Simulation summary

crystal; space group; system; method; remark; magnetization M [μB/atom]; experiment
tetragonal CrN; I4/mmm; uniaxially strained by +2% along [001]; r2SCAN+rVV10; -; 0.00; -
monoclinic Fe₃CoNi₂; C2/m; -; r2SCAN meta-GGA; -; 1.92; -
MnP-type FeAs; Pnma; -0.75% (100) biaxial strain; DFT (PBEsol); -; 0.00; -
cubic Ni; Fm3̄m; spin-polarized, FM; r2SCAN meta-GGA; -; 0.68; Ni (Fm-3m): saturation moment per atom = 0.6155 μB
hexagonal Mn₄InGaO₇; P6₃/mmc; -; PBE+U; -; 0.00; -
tetragonal Ba₂TiRuO₆; P4/mmm; -; DFT (PBE); doubtful; 0.07; -
orthorhombic Mg₃YFeZn; Cmmm; -; DFT (PBE); -; 0.26; -
L10 CoPt; -; at a pressure of 4.5 GPa; DFT (PBE); -; 1.09; CoPt (P4/mmm) at ambient pressure: net moment = 1.2 μB/atom
orthorhombic FeCoNi₂; Pmmm; at the lattice parameters of FeCoPt₂; DFT (PBEsol); -; 1.54; -
trigonal MnFe₂Ni₉; P3̄m1; uniaxially strained by +1.5% along [11̄00]; revTPSS; -; 1.24; -
orthorhombic HfFeSb₃; Pbcm; -; DFT (PBE); -; 0.00; -
tetragonal ZrTaCoSi₂; I4̄m2; -; DFT (PBEsol); -; 0.32; -
orthorhombic VNF; Cmmm; -; DFT (PBE); not the ground state; 0.33; -
trigonal Co₃Cu; P3̄m1; -0.75% (112̄0) biaxial strain; DFT (PBEsol); -; 1.16; -
Ba2LaRuO6; R-3; -; PBE0; -; 0.30; -
hexagonal SnMnFe₃O₇; P6₃; -; r2SCAN meta-GGA; -; 0.00; -
trigonal HfMo₂ReS₈; P3m1; -; PBE+D3(BJ); -; 0.04; -
Mg2LaNi6Cu3; P63/mmc; -; DFT (PBE); -; 0.00; -
L10 PdFe; -; ferromagnetic (001) sheets with alternating magnetization; DFT (PBE); -; 0.00; Fe0.5Pd0.5 (alloy, Fm-3m): saturation moment per atom = 1.604 μB
PdTaVS6; -; sheet; WC; -; 0.21; -
orthorhombic IrMoO₄; Cmmm; at a pressure of 5 GPa; DFT (PBE); not the ground state; 0.16; -
tetragonal V₅SiBi₂; I4/mcm; -; DFT (PBE); -; 0.00; -
SbVTe₄; -; two-dimensional (2D) nanosheet; DFT (PBE); -; 0.18; -
monoclinic NaCrWS₄; P2/m; -; DFT (PBEsol); -; 0.24; -